{"compound": "hexagonal MoCo5", "space_group": "P-62m, No. 189", "method": "mBEEF", "remark": "doubtful", "near-Fermi-level density of states (DOS, window half-width ≈ 0.2 eV) [states/eV per atom]": 1.023, "spin polarization around the Fermi energy [%]": -38.67, "maximum spin magnetic moment on a single atom [μB]": 1.543}
{"compound": "inverse Heusler Mn2RuSn", "method": "PBEsol", "remark": "doubtful: the cells may be in different spin or electronic states, so their differences needn't come from the stated change", "near-Fermi-level density of states (DOS, window half-width ≈ 0.2 eV) [states/eV per atom]": 1.710}
{"compound": "WAl5", "space_group": "R32", "method": "LDA", "near-Fermi-level density of states (DOS, window half-width ≈ 0.2 eV) [states/eV per atom]": 0.258}
{"compound": "WVO4", "space_group": "Imm2", "method": "PBEsol", "near-Fermi-level density of states (DOS, window half-width ≈ 0.2 eV) [states/eV per atom]": 0.417, "spin polarization around the Fermi energy [%]": -23.18, "Hill shear modulus [GPa]": 25.09, "modulus of elasticity (Hill average) [GPa]": 70.24, "maximum spin magnetic moment on a single atom [μB]": 1.301, "Hill-averaged Poisson ratio": 0.400}
{"compound": "trigonal Sb2AlNAs2", "space_group": "P3m1, No. 156", "method": "r2SCAN+SOC", "near-Fermi-level density of states (DOS, window half-width ≈ 0.2 eV) [states/eV per atom]": 0.362}
{"compound": "hexagonal aluminum antimonide", "space_group": "P6_3/mmc, No. 194", "system": "(0001) in-plane biaxial strain of +1%", "method": "rMS-RPBEl", "near-Fermi-level density of states (DOS, window half-width ≈ 0.2 eV) [states/eV per atom]": 0.357, "mean Fermi speed [10⁵ m/s]": 8.429, "⟨σ∥⟩ (tension positive) [GPa]": 0.604}
{"compound": "In", "space_group": "I4/mmm", "method": "PBEsol", "near-Fermi-level density of states (DOS, window half-width ≈ 0.2 eV) [states/eV per atom]": 0.411, "mean Fermi speed [10⁵ m/s]": 16.06, "Hill shear modulus [GPa]": 7.78, "modulus of elasticity (Hill average) [GPa]": 22.08, "elastic stiffness constant C11 [GPa]": 67.46, "elastic stiffness constant C12 [GPa]": 28.48, "expt.": "shear modulus = 3.73 GPa (face-centred tetragonal), Young's modulus = 10.8 GPa (in tension), C11 = 45.35 GPa (bct, single crystal, 300 K), C12 = 40 GPa (single crystal)"}
{"compound": "Pt5ZnAl2", "space_group": "Cmmm", "method": "rSCAN", "near-Fermi-level density of states (DOS, window half-width ≈ 0.2 eV) [states/eV per atom]": 0.160}
{"compound": "trigonal Hf2TiS2Se4", "space_group": "P3m1, No. 156", "system": "(0001) in-plane biaxial strain of -4.5%", "method": "rVV10", "near-Fermi-level density of states (DOS, window half-width ≈ 0.2 eV) [states/eV per atom]": 0.210, "strain-induced change in total energy [meV per atom]": 43.89, "⟨σ∥⟩ (tension positive) [GPa]": -6.844}
{"compound": "monoclinic Sr2ZnSi3", "space_group": "Cm, No. 8", "method": "mBEEF", "near-Fermi-level density of states (DOS, window half-width ≈ 0.2 eV) [states/eV per atom]": 0.199}
{"compound": "cubic Zr6Sn2O", "space_group": "Fm-3m, No. 225", "method": "SG4", "near-Fermi-level density of states (DOS, window half-width ≈ 0.2 eV) [states/eV per atom]": 1.089}
{"compound": "1T-ZrTe2", "space_group": "P-3m1", "method": "LDA", "near-Fermi-level density of states (DOS, window half-width ≈ 0.2 eV) [states/eV per atom]": 0.323, "mean Fermi speed [10⁵ m/s]": 4.386}
{"compound": "tetragonal MgSc2Ru", "space_group": "P4/mmm, No. 123", "system": "constrained to the MgSc2Zr lattice", "method": "PBEsol", "near-Fermi-level density of states (DOS, window half-width ≈ 0.2 eV) [states/eV per atom]": 0.541, "mean Fermi speed [10⁵ m/s]": 4.490}
{"compound": "monoclinic In2GaAsBi2", "space_group": "Cm, No. 8", "method": "HSE06", "near-Fermi-level density of states (DOS, window half-width ≈ 0.2 eV) [states/eV per atom]": 0.329}
{"compound": "WRuCu2", "space_group": "Amm2", "method": "PBEsol", "near-Fermi-level density of states (DOS, window half-width ≈ 0.2 eV) [states/eV per atom]": 0.655, "Hill shear modulus [GPa]": 95.22, "modulus of elasticity (Hill average) [GPa]": 253.4, "Hill-averaged Poisson ratio": 0.330, "aggregate compressional wave velocity VP [km s⁻¹]": 5.346, "isotropic aggregate VS [km s⁻¹]": 2.690}
{"compound": "tetragonal germanium phosphide", "space_group": "I4mm, No. 107", "system": "constrained to the SnP lattice", "method": "HSE06", "near-Fermi-level density of states (DOS, window half-width ≈ 0.2 eV) [states/eV per atom]": 0.244, "mean Fermi speed [10⁵ m/s]": 13.70}
{"compound": "hexagonal Zr2Al", "space_group": "P6_3/mmc, No. 194", "system": "constrained to the Ti2Al lattice", "method": "r2SCAN", "near-Fermi-level density of states (DOS, window half-width ≈ 0.2 eV) [states/eV per atom]": 0.689}
{"compound": "tetragonal TiTe4", "space_group": "P4/mcc, No. 124", "method": "LDA", "near-Fermi-level density of states (DOS, window half-width ≈ 0.2 eV) [states/eV per atom]": 0.249}
{"compound": "rhombohedral Sc2Co3Ir", "space_group": "R-3m, No. 166", "method": "WC", "near-Fermi-level density of states (DOS, window half-width ≈ 0.2 eV) [states/eV per atom]": 1.109}
{"compound": "LaHgS2", "space_group": "Pmma", "method": "PBEsol", "near-Fermi-level density of states (DOS, window half-width ≈ 0.2 eV) [states/eV per atom]": 0.605}
{"compound": "InSb", "space_group": "P4/nmm", "system": "on the lattice of InBi", "method": "HISS", "remark": "doubtful", "near-Fermi-level density of states (DOS, window half-width ≈ 0.2 eV) [states/eV per atom]": 0.207, "mean Fermi speed [10⁵ m/s]": 5.242}
{"compound": "TiPd2", "space_group": "I4/mmm", "system": "+1% uniaxial strain along [100]", "method": "PBEsol", "near-Fermi-level density of states (DOS, window half-width ≈ 0.2 eV) [states/eV per atom]": 0.665, "mean Fermi speed [10⁵ m/s]": 3.288, "uniaxial stress (tension positive) [GPa]": -2.621}
{"compound": "L21 NbCo2Al", "method": "WC", "near-Fermi-level density of states (DOS, window half-width ≈ 0.2 eV) [states/eV per atom]": 0.313, "mean Fermi speed [10⁵ m/s]": 3.337, "spin polarization around the Fermi energy [%]": 71.28, "maximum spin magnetic moment on a single atom [μB]": 1.020, "expt.": "ordered moment = 0.67 μB (for Co)"}
{"compound": "orthorhombic Y2Ni2Si", "space_group": "Immm, No. 71", "system": "constrained to the Sc2Ni2Si lattice", "method": "rev-vdW-DF2", "near-Fermi-level density of states (DOS, window half-width ≈ 0.2 eV) [states/eV per atom]": 0.622}
{"compound": "Ag3CuIn2", "space_group": "Pm", "system": "+0.75% shear strain between [001] and [010]", "method": "PBEsol", "near-Fermi-level density of states (DOS, window half-width ≈ 0.2 eV) [states/eV per atom]": 0.265, "strain-induced change in total energy [meV per atom]": 0.132, "shearing stress [GPa]": 0.293}
{"compound": "orthorhombic TaPt5", "space_group": "Cmmm, No. 65", "system": "at a pressure of 2 GPa", "method": "r2SCAN", "near-Fermi-level density of states (DOS, window half-width ≈ 0.2 eV) [states/eV per atom]": 0.692}
{"compound": "orthorhombic CaRhNi", "space_group": "Imma, No. 74", "method": "AM05", "near-Fermi-level density of states (DOS, window half-width ≈ 0.2 eV) [states/eV per atom]": 0.789}
{"compound": "L10 NiFe", "space_group": "P4/mmm", "system": "+1% biaxial strain in the (110) plane", "method": "LAK", "near-Fermi-level density of states (DOS, window half-width ≈ 0.2 eV) [states/eV per atom]": 0.672, "mean Fermi speed [10⁵ m/s]": 4.521, "spin polarization around the Fermi energy [%]": -64.27, "maximum spin magnetic moment on a single atom [μB]": 3.084, "strain-induced change in total energy [meV per atom]": 1.112, "⟨σ∥⟩ (tension positive) [GPa]": 1.439, "expt.": "unstrained NiFe (alloy, Fm-3m): ordered moment = 2.6 μB (for Fe, neutron diffuse scattering)"}
{"compound": "rhombohedral Sr2OsGa", "space_group": "R3m, No. 160", "method": "vdW-DF-cx", "near-Fermi-level density of states (DOS, window half-width ≈ 0.2 eV) [states/eV per atom]": 0.774}
{"compound": "La2RuCuC", "space_group": "P4/mmm", "method": "PBEsol", "near-Fermi-level density of states (DOS, window half-width ≈ 0.2 eV) [states/eV per atom]": 0.539, "Hill shear modulus [GPa]": 37.21, "modulus of elasticity (Hill average) [GPa]": 99.24, "elastic stiffness constant C11 [GPa]": 177.3, "elastic stiffness constant C12 [GPa]": 38.73, "elastic stiffness constant C13 [GPa]": 36.72}
{"compound": "Mg4GaSn", "space_group": "P4/mmm", "method": "LDA", "near-Fermi-level density of states (DOS, window half-width ≈ 0.2 eV) [states/eV per atom]": 0.349}
{"compound": "monoclinic HfVSe2Te2", "space_group": "P2/m, No. 10", "method": "r2SCAN+D3(BJ)", "near-Fermi-level density of states (DOS, window half-width ≈ 0.2 eV) [states/eV per atom]": 0.323, "spin polarization around the Fermi energy [%]": 48.90, "maximum spin magnetic moment on a single atom [μB]": 1.711}